{"formula": "LiBaBi", "sg": "P-6m2", "case": "(11-20) surface, 7.3 Å film", "xc": "r²SCAN", "electron affinity χ [eV]": 2.99}
{"formula": "brannerite CdV2O6(010) surface", "case": "thickness t = 3.5 Å", "xc": "PBEsol", "electron affinity χ [eV]": 5.15}
{"formula": "Pb3C2Ge(11-20) surface", "sg": "#156", "case": "thickness t = 6.0 Å", "xc": "PBE", "electron affinity χ [eV]": 3.48}
{"formula": "galena (PbS)", "sg": "Fm-3m", "case": "(110) surface, 8.5 Å film", "xc": "PBE", "electron affinity χ [eV]": 3.25, "lab value": "PbS (Fm-3m): electron affinity 4.6 eV (300 K)"}
{"formula": "PbZnO2", "sg": "#99", "case": "2D sheet, layer number N = 1", "xc": "r2SCAN+rVV10", "remark": "doubtful", "electron affinity χ [eV]": 2.19}
{"formula": "rocksalt RbCl(001) surface", "case": "thickness t = 9.8 Å", "xc": "PBE0@PBE", "electron affinity χ [eV]": 0.68, "lab value": "RbCl (Fm-3m): electron affinity 0.5 eV (film, photoelectric yield with synchrotron radiation)"}
{"formula": "GeBi2Se4", "sg": "R3m", "case": "sheet, 1 layer", "xc": "r²SCAN", "remark": "doubtful", "electron affinity χ [eV]": 4.73}
{"formula": "SrCl2(100) surface", "sg": "#58", "case": "thickness t = 6.6 Å", "xc": "r2SCAN+D3(BJ)-ATM", "electron affinity χ [eV]": 1.91}
{"formula": "wurtzite InSb(11-20) surface", "case": "thickness t = 9.4 Å", "xc": "r²SCAN", "electron affinity χ [eV]": 3.69, "lab value": "InSb (phase not stated): electron affinity 4.59 eV (77 K)"}
{"formula": "Ga2TeSe", "sg": "#160", "case": "2D sheet, 2-layer", "xc": "PBE+D3(BJ)", "remark": "doubtful", "electron affinity χ [eV]": 3.89}
{"formula": "In6As3SbP2(10-10) surface", "sg": "#157", "case": "thickness t = 19.3 Å", "xc": "PBEsol", "electron affinity χ [eV]": 4.34}
{"formula": "ZnO(10-10) surface", "case": "thickness t = 5.7 Å", "xc": "PBEsol+D3", "electron affinity χ [eV]": 4.41, "lab value": "electron affinity 4.6 eV (single crystal, (10-10) face, sputtered and annealed, extrapolated to time zero after annealing, ARUPS)"}
{"formula": "MoWSe4", "case": "2D sheet", "xc": "PBEsol", "electron affinity χ [eV]": 3.69}
{"formula": "delafossite LaCuO2(11-20) surface", "case": "thickness t = 5.7 Å", "xc": "HSE06", "electron affinity χ [eV]": 1.32}
{"formula": "Pb3S2Se(11-20) surface", "sg": "#164", "case": "thickness t = 8.6 Å", "xc": "PBEsol", "electron affinity χ [eV]": 3.45}
{"formula": "Ba2CuO3(010) surface", "sg": "#71", "case": "thickness t = 8.2 Å", "xc": "PBE", "electron affinity χ [eV]": 2.36}
{"formula": "w-BN", "sg": "P63mc", "case": "(10-10) surface, 8.9 Å film", "xc": "revPBE", "electron affinity χ [eV]": 2.55, "lab value": "BN (cubic, F-43m): electron affinity -0.3 eV"}
{"formula": "orthorhombic GeS", "sg": "#62", "case": "2D sheet, 4-layer", "xc": "vdW-DF-cx", "electron affinity χ [eV]": 3.69, "lab value": "GeS (Pnma): electron affinity 4.11 eV (photoemission ionisation energy minus band gap)"}
{"formula": "InGaAs2", "case": "(100)-oriented slab, approximately 12 Å in thickness, {11-20}-oriented in the parent hexagonal frame, antimony in place of the outermost arsenic", "xc": "PBE+D4", "electron affinity χ [eV]": 3.89}
{"formula": "rutile SnO2(001) surface", "sg": "#136", "case": "thickness t = 8.0 Å", "xc": "PBEsol+D3", "electron affinity χ [eV]": 5.84, "lab value": "SnO2 (rutile, P42/mnm): electron affinity 4.5 eV (approximate, from conduction band minimum versus vacuum)"}
{"formula": "6R-PbI2", "case": "2D sheet, layer number N = 1", "xc": "LDA", "electron affinity χ [eV]": 4.19}
{"formula": "BiSbS3", "sg": "Cm", "case": "sheet, 1 layer", "xc": "HSE06@PBE", "electron affinity χ [eV]": 4.74}
{"formula": "Mg2CdHg2S2Te3(010) surface", "sg": "#8", "case": "thickness t = 6.5 Å", "xc": "r²SCAN", "electron affinity χ [eV]": 3.65}
{"formula": "Cs3HBr2", "sg": "P-6m2", "case": "(11-20) surface, 7.3 Å film", "xc": "PBE", "electron affinity χ [eV]": 1.27}